Within HSE03, InSbNAs (R3m) is found to have a calculated electronic band gap of 0.84 eV.
Within PBE+D3(BJ), Sb₂Se₃ (#62) (under uniaxial strain of -1% in the [001] direction) is found to have a mean atomic volume of 26.2 Å³/atom. When unstrained Sb2Se3 (Pnma) is measured, the volume is 26.92 Å³/atom (diffraction).
Within PBE, CeAgCuGe₂ (#119) ((001) plane strained biaxially by +1%) is found to have a mean atomic volume of 19.5 Å³/atom.
Within PET-OMAD-S (machine-learned potential), SiSn (#119) is found to have a mean atomic volume of 26.6 Å³/atom.
Within PBE, Ti₃NiSi₄ (#6) is found to have a density of states within about 0.2 eV of the Fermi energy of 0.485 states/eV per atom.
Within PBE, YScGaN₃ (#156) ((0001) plane strained biaxially by -1%) (remark: without LO-TO splitting) is found to have a maximum zone-center phonon frequency (no LO-TO splitting) of 609 cm^-1.
Within r2SCAN, TiSiO4 (P2) is found to have a mean atomic volume of 16.3 Å³/atom.
Ti₃Ni₃Ge₂Si (#174) was studied in MACE-MPA-0 (machine-learned potential), where its compression modulus equals 155 GPa.
ZrNbSi₄ (#38) was studied in SevenNet-0 (machine-learned potential) (remark: without LO-TO splitting), where its maximum zone-center phonon frequency (no LO-TO splitting) equals 362 cm^-1.
Within rev-vdW-DF2, TaMoTe₄ (#187) ((0001) plane strained biaxially by -1.2%) is found to have a mean atomic volume of 25.7 Å³/atom.
Within r²SCAN+rVV10, Li4TaCo3O8 (R-3m) (-4.5% uniaxial strain along [0001]) is found to have a highest spin magnetic moment among all atomic sites of 2.799 μB.
Within PBE, LaVSi₃ (#194) is found to have a ΔEf of -0.59 eV per atom.
Within LAK, Sr₃HfSn₂O₉ (#123) (remark: doubtful: it includes the strain energy of another functional's geometry) is found to have a ΔEf of -2.95 eV per atom.
Within WC, CuCdInO₃ (#156) is found to have a density of states within about 0.2 eV of the Fermi energy of 0.368 states/eV per atom.
cubic SrHfO₃ (#221) (under uniaxial strain of +0.8% in the [110] direction) was studied in PBEsol, where its calculated electronic band gap equals 3.70 eV. Experiment gives unstrained SrHfO3 (cubic perovskite, Pm-3m) a band gap of 6.1 eV.
Within PET-OMat-S+D3(BJ) (machine-learned potential), MgZnO₂ (#123) ((001) plane strained biaxially by +1.5%) is found to have a strain energy per atom of 3.606 meV/atom and a mean in-plane stress σ∥ (positive = tensile) of 3.813 GPa.
Within r²SCAN+D3(BJ), NbPtS₂Se₂ (#156) is found to have a density of states within about 0.2 eV of the Fermi energy of 0.397 states/eV per atom.
BaSn₂ (#164) was studied in PET-OMat-S (machine-learned potential) (remark: without LO-TO splitting), where its maximum zone-center phonon frequency (no LO-TO splitting) equals 140 cm^-1.
Within HSE06, Cu₂InGaO₄ (#164) (keeping the Cu₂InAlO₄ lattice) is found to have a calculated direct gap Eg,dir of 3.243 eV.
Within PBEsol, SnSi2Ge3 (I-4m2) is found to have a mean atomic volume of 23.4 Å³/atom.
In2AlGaO6 (Imm2) was studied in PBEsol (remark: doubtful), where its harmonic mean of the directional hole effective masses equals 2.299 m0.
Within PBE+U, LiYCo₆O₈ (#146) is found to have a calculated E_CBM − E_VBM over the mesh k-points only (may exceed the true Eg, taken as 0 if below 0.1 eV) of 1.23 eV.
IrCo₂NiSi₈ (#12) was studied in GFN1-xTB (tight binding) (remark: without LO-TO splitting), where its maximum zone-center phonon frequency (no LO-TO splitting) equals 373 cm^-1.
Within revPBE+D3(BJ), In₂Ga₂PAs₂Sb (#25) (under uniaxial strain of +0.8% in the [001] direction) is found to have a mean atomic volume of 26.1 Å³/atom.